Computed values

## W5Ag in Cmmm, -1% biaxial strain in the (001) plane
HISS results
volume: 15.8 Å³/atom

## ZrAgAl in P-6m2, No. 187, under uniaxial strain of +0.75% in the [0001] direction
SOGGA results
volume: 18.1 Å³/atom

## CdZnGe in Cmcm
AM05 results
remark: doubtful: the cell's symmetry or starting geometry may have kept it from a lower structure
volume: 19.3 Å³/atom

## CaCuIn2 in Cmcm, No. 63
HISS results
volume: 22.4 Å³/atom
experimental value: volume 22.09 Å³/atom (diffraction)

## CaV2Ga4 in I4/mmm, No. 139
r²SCAN-L results
volume: 16.3 Å³/atom

## TiCu2Al in P4/mmm, No. 123
EAM (force field) results
volume: 14.6 Å³/atom
experimental value: TiCu2Al (Fm-3m): volume 13.66 Å³/atom (diffraction)

## cinnabar cadmium telluride in P3121, No. 152, +1.2% equibiaxial strain in (10-10)
GGA-PBEsol results
volume: 30.6 Å³/atom
experimental value: unstrained CdTe (F-43m): volume 34.01 Å³/atom (diffraction)

## BePb3S2Te2 in R3m, No. 160
GGA-PBEsol results
volume: 32.1 Å³/atom

## Al3PAs2 in Imm2, No. 44, +1.5% equibiaxial strain in (001)
GGA-PBEsol results
volume: 22.4 Å³/atom

## SiO2 in C2, -2.4% biaxial strain in the (010) plane
LDA results
volume: 12.8 Å³/atom
experimental value: unstrained SiO2 (P3221): volume 12.54 Å³/atom (diffraction)

## AlIn3Se4 in Pm-3m, No. 221
MACE-MPA-0 (machine-learned potential) results
volume: 24.8 Å³/atom

## SrMgSi4 in P6/mmm, No. 191
r²SCAN+SOC results
volume: 19.6 Å³/atom